Co2Cr [Immm] by PET-OMat-S (machine-learned potential) => ΔEf 0.07 eV per atom
HfS4Sn [C2/c] by rVV10 (remark: without LO-TO splitting) => top zone-centre optical mode 319 cm-1
BiMnRh [F-43m] by GGA-PBEsol => magnetic moment per atom 1.17 μB/atom
K3O4Sr2Tl [Cm] by HLE16 (remark: doubtful) => hole effective mass (harmonic mean over directions) 4.298 mₑ
lead diselenide [I4/mcm], uniaxial strain ∥ [100]: +1.5% by LDA (remark: without LO-TO splitting) => top zone-centre optical mode 260 cm-1
Cu2Hf [P6/mmm] by N12 => mean atomic volume 14.7 Å³ per atom
HgRu2V [Fm-3m], at 10 gigapascals by PET-MAD-S 1.6 (machine-learned potential) => mean atomic volume 14.4 Å³ per atom
CaGaN3Sr2 [P4/mmm] by RPA@r2SCAN => ΔEf -0.67 eV per atom
AgCuZnGeTe4 [I-4], +1.5% biaxial strain in the (001) plane by r²SCAN => relative change in the (001) interplanar spacing -1.878 %
zincblende germanium carbide [F-43m] by GGA-PBEsol => G_Hill 152.7 GPa, polycrystalline Young's modulus (Hill) 359.6 GPa, C11 328.8 GPa, C12 114.5 GPa, C44 193.5 GPa, highest zone-center phonon frequency of the computed cell 747.0 cm-1
MgNiPd2 [P4/mmm] by HSE06 (remark: doubtful) => average DOS within approximately ±0.2 eV of the Fermi level 0.494 states/eV per atom, average Fermi velocity 4.555 10⁵ m/s
tetradymite (Bi2STe2) [R-3m] by HSE06 => theoretical band gap 0.74 eV [experiment: band gap = 0.22 eV (polycrystal, from the Seebeck coefficient against temperature)]
VNb2C2 [Immm] by GGA-PBEsol => bulk modulus B 240 GPa
GeMgO8P2 [C2/m], uniaxial strain ∥ [001]: -2% by B3PW91 => theoretical band gap 5.70 eV
BiMg4Sb3Sr2 [Amm2] by PBEsol+D3(BJ) => G_Hill 13.10 GPa, polycrystalline Young's modulus (Hill) 35.61 GPa, highest zone-center phonon frequency of the computed cell 313.9 cm-1, Hill-averaged Poisson ratio 0.359, isotropic aggregate VP 3.402 km s⁻¹, shear sound speed (polycrystalline) 1.596 km s⁻¹
HfV5 [P-3m1], on the lattice of NbV5 by GGA-PBEsol (remark: doubtful) => e-ph resistivity at 300 K (I ∥ ab) 91.15 micro-ohm cm, c-axis ρe-ph at 300 K 70.21 micro-ohm cm, λep 1.768, electron mean free path at 300 K 0.907 nm
LiGaSbH [P3m1] by HSE06 => theoretical direct gap Eg,dir 2.085 eV
S3SeVZr [P3m1] by SCAN+rVV10 => ΔEf -1.34 eV per atom
Co2Ni5Pt [I4/mmm] by EAM (force field) => mean atomic volume 11.2 Å³ per atom
Hf2OTi2 [P-3m1] by r²SCAN => lowest optical phonon frequency at Γ (imaginary shown as negative) 75.48 cm-1
Bi2CaO6Pd [R3] by DSH => theoretical band gap 2.91 eV
Ba2H2BrI [P4mm] by r²SCAN (remark: without LO-TO splitting) => top zone-centre optical mode 843 cm-1
Rb4Au4Se3S [Imm2] by r²SCAN => mass density 6.000 g/cc, mean nearest-neighbor separation 2.744 angstrom, cell parameter a 6.788 angstrom, b lattice parameter 13.70 angstrom, lattice parameter c 8.324 angstrom, average distance from Se to its 2 nearest neighbors 2.436 angstrom
CdHf2 [I4/mmm], lattice fixed to that of Hf2Sb by r²SCAN => mean nearest-neighbor separation 3.048 angstrom, average of the 10 shortest interatomic distances from the Cd site 3.077 angstrom
C2MoW [Amm2] by r²SCAN => ΔEf -0.22 eV per atom
SSc2Te [R3m], biaxial ε∥ = +1%, (11-20) plane by HSE06 => mean atomic volume 21.1 Å³ per atom
magnesium metasilicate post-perovskite, ε = +2% along [010], all other strain components zero by HSE06+BSE => binding energy of the lowest zero-momentum exciton 0.470 eV, lowest bright exciton energy 6.279 eV, refractive index n at 589 nm with electron-hole interaction 1.814 [experiment: unstrained MgSiO3 (enstatite): refractive index = 1.66 (at 589 nm, single listed value)]
C2SSe2Ta4Te [Cm] by r2SCAN+D3(BJ) => ΔEf -0.89 eV per atom
HfTi2SiC4 [P3m1] by LDA => ΔEf -0.14 eV per atom
AlNb2W3 [R-3m] by PET-OMat-S (machine-learned potential) => lowest optical phonon frequency at Γ (imaginary shown as negative) 99.11 cm-1
AgLiO4Rb2Th [Cm] by GGA-PBEsol => lowest optical phonon frequency at Γ (imaginary shown as negative) 57.87 cm-1
Bi2OS2 [C2/m] by HSE06+D3(BJ) => mean atomic volume 21.8 Å³ per atom